formula & space group & case & functional & remark & result & measured \\
\hline
IrAg2CuAl4 & P3m1 & - & DFT (r2SCAN) & - & E_form -0.29 eV/atom & - \\
CdScAu2Si2 & P-6m2 & - & OFR2 & - & mean atomic volume 17.8 A^3/atom & - \\
SrCaNCl & #166 & - & PET-MAD-S 1.6 (machine-learned potential) & - & VRH shear modulus G 37.30 GPa; E_VRH 91.29 GPa; energy per atom referenced to the P63mc structure -4.40 meV/atom; ν (Hill average) 0.224; polycrystalline longitudinal elastic wave velocity vl 5.478 km/s; polycrystalline shear wave velocity 3.268 km/s & - \\
FrPtH2 & #63 & - & DFT (r2SCAN) & - & mean atomic volume 23.4 A^3/atom & - \\
3R-TaS2 & - & -1% [0001] uniaxial strain & optB88-vdW & - & lowest ω_opt(Γ) (< 0 if imaginary) 222.9 1/cm & - \\
BaGeN & #166 & - & DFT (r2SCAN) & - & mean atomic volume 25.1 A^3/atom & - \\
Ba4Cd2Bi3As & Cm & - & hybrid DFT (HSE06) & - & E_form -0.97 eV/atom & - \\
Cs2ThCl4IBr & #8 & - & r²SCAN+D3(BJ)+SOC & doubtful & harmonic mean of the directional hole effective masses 2.984 m_e & - \\
Zn2TiO4 & #227 & - & DFT (r2SCAN) & without LO-TO splitting & highest Γ-point phonon frequency 763 1/cm & Zn2TiO4 (alloy, Fd-3m): highest zone-centre phonon = 721 cm⁻¹ (295 K, polarized Raman) \\
AgNi2VS4 & #111 & - & DFT (r2SCAN) & - & mean atomic volume 20.7 A^3/atom & - \\
LaAu2AgZn2 & #164 & - & DFT (r2SCAN) & - & E_form -0.52 eV/atom & - \\
FeAlGe & P4/nmm & +4.5% shear strain between [110] and [001] & DFT (PBEsol) & - & density of states N(E) averaged over approximately EF ± 0.2 eV 0.635 states/eV per atom; total energy per atom referenced to zero strain 5.363 meV/atom; shearing stress 2.758 GPa & - \\